DFT results

CoRu2Si (F-43m) by PBEsol (remark: doubtful: the cell is unstable against strain in DFT) => elastic stiffness coefficient c11 186.0 GPa, elastic stiffness coefficient c12 296.7 GPa, elastic stiffness coefficient c44 52.56 GPa
VOBr3 (Aem2) by PET-OMat-S+D3(BJ) (machine-learned potential) => atomic volume 32 Å^3/atom
TiZrO4 (C2/m), +1.5% uniaxial strain along [001] by PET-OMat-S (machine-learned potential) => atomic volume 14 Å^3/atom
V2AlC (R3m) by PET-OMat-S (machine-learned potential) => compression modulus 168 GPa; vs lab value: V2AlC (P63/mmc): bulk modulus = 152 GPa (polycrystal, ultrasonic speeds of sound)
Zn2RuTi3 (P4/mmm) by BLYP => N(E) within ~0.2 eV of E_F 0.495 states/eV per atom
Pt3TeSe3S2 (Cm), -4.5% biaxial strain in the (010) plane, other dimensions held by OFR2 => N(E) within ~0.2 eV of E_F 0.212 states/eV per atom
Ce2O2Cl5 (Cmmm), ε_biax = -0.75% in the (010) plane by PBEsol => total energy per atom referenced to zero strain 1.092 meV/atom, avg. in-plane stress (+ = tension) -1.073 GPa
ZnSe (P6_3mc), -1.6% axial strain in the [11-20] direction by HSE06 => computed minimum direct band gap 2.464 eV; vs lab value: unstrained ZnSe (F-43m): band gap = 2.8 eV (0 K)